DFT results

Within DFT (PBE), Sn<sub>7</sub>C (P-43m) (biaxial ε<sub>∥</sub> = -1.5%, (001) plane) is found to have a min. optical phonon freq. at Γ (imag. as negative) of 35.63 cm^-1. Within revPBE, FeCo<sub>2</sub>NiB<sub>4</sub> (Pm) (-4.5% equibiaxial strain in (100), other strain components zero) is found to have a net spin moment of 0.0 μB/atom. Na<sub>2</sub>YTe<sub>2</sub>F (Cmmm) was studied in HSE06@PBE, where its calculated energy gap equals 1.7 eV. L12 Pd<sub>3</sub>Fe was studied in DFT (PBE), where its cell volume per atom equals 15 Å^3/atom. ordered Si<sub>0.5</sub>Ge<sub>0.5</sub>O<sub>2</sub> (Cmmm) was studied in GW (G0W0@PBE), where its calculated lowest direct bandgap equals 5.544 eV. Within SevenNet-0 (machine-learned potential), wüstite (FeO) (biaxial ε<sub>∥</sub> = +1%, (001) plane) is found to have an energy difference ΔE with respect to the unstrained lattice of -0.504 meV/atom and an average in-plane stress (tensile positive) of -0.739 GPa. TiReS4 (P-3m1) was studied in PBE+D3(BJ), where its maximum local spin moment equals 0.373 Bohr magnetons. Pb<sub>2</sub>HfTiO<sub>6</sub> (R3m) was studied in DFT (LDA), where its effective mass of electrons equals 1.14 mₑ. Sc<sub>2</sub>Bi<sub>2</sub>As<sub>3</sub>Cl<sub>3</sub> (C2/m) was studied in PBE+D3(BJ), where its first-shell ⟨d⟩ at the Cl site equals 2.982 Å. MoRe<sub>2</sub>O<sub>9</sub> (P4/mmm) was studied in DFT (PBE), where its cell volume per atom equals 14 Å^3/atom. ZrTiMoN<sub>3</sub> (P3m1) was studied in DFT (PBEsol), where its cell volume per atom equals 10 Å^3/atom. Within HSE06@PBE, ordered In<sub>0.5</sub>Al<sub>0.5</sub>N (Cm) (+2.4% strain applied along the [010] axis) is found to have a calculated lowest direct bandgap of 2.217 eV. Measurements on In0.5Al0.5N (alloy, wurtzite, P63mc) find an optical gap of 2.56 eV (film, sputtered on sapphire, degenerate n-type 10^20-10^21 cm-3, Burstein-Moss shifted). A sheet of BiSb5Te9 (+2% uniaxial strain along a shortest lattice vector, other dimensions held) was studied in PET-OMat-S (machine-learned potential), where its energy difference ΔE with respect to the unstrained lattice equals 2.126 meV/atom and its in-plane uniaxial stress (+ tensile, − compressive) equals 0.989 N/m. Within DFT (PBEsol), a sheet of TlGaTe<sub>2</sub> (in-plane uniaxial ε = -1.5%, ⊥ shortest lattice translation) (remark: doubtful) is found to have a valence band maximum below the vacuum level of 4.6 eV. KBiO<sub>2</sub> (P4mm) was studied in r²SCAN+D4, where its min. optical phonon freq. at Γ (imag. as negative) equals 152.0 cm^-1. Within DFT (LDA), V<sub>3</sub>Co<sub>2</sub>NiSi<sub>3</sub> (P3m1) is found to have a cell volume per atom of 13 Å^3/atom. defect chalcopyrite CdGa<sub>2</sub>Se<sub>4</sub> (biaxial ε<sub>∥</sub> = -1%, (110) plane) was studied in HSE06@PBE, where its calculated energy gap equals 2.2 eV. Experiment gives unstrained CdGa2Se4 (I-4) a band gap of 2.43 eV. AgCuAl (C2/m) was studied in EAM (force field) (remark: doubtful: it relaxed to a cell whose proportions differ from the given one's by over 8%), where its min. optical phonon freq. at Γ (imag. as negative) equals 91.35 cm^-1. Within PET-OMAD-S (machine-learned potential), Sc<sub>2</sub>ZnSi (P4/mmm) (at 6 gigapascals) (remark: doubtful: it relaxed to a cell whose proportions differ from the given one's by over 8%) is found to have a cell volume per atom of 16 Å^3/atom. Within PET-OMAD-S (machine-learned potential), ZrMo<sub>5</sub>N<sub>6</sub> (C2/m) (biaxial ε<sub>∥</sub> = +0.8%, (001) plane) is found to have a cell volume per atom of 10 Å^3/atom. PbZrO<sub>3</sub> (Amm2) (biaxial ε<sub>∥</sub> = -1%, (001) plane) was studied in DFT (LDA), where its effective mass of electrons equals 0.33 mₑ. Within DFT (PBEsol), Nd2ZnTiO6 (P4/mmm) is found to have a calculated energy gap of 0.0 eV. A sheet of Ga2SeS was studied in MS2 (remark: doubtful), where its valence band maximum below the vacuum level equals 6.1 eV. Within WC, antifluorite Be<sub>2</sub>C (-2.25% [111] uniaxial strain, lateral dimensions fixed) is found to have a hole eff. mass (directional harmonic avg.) of 0.311 mₑ.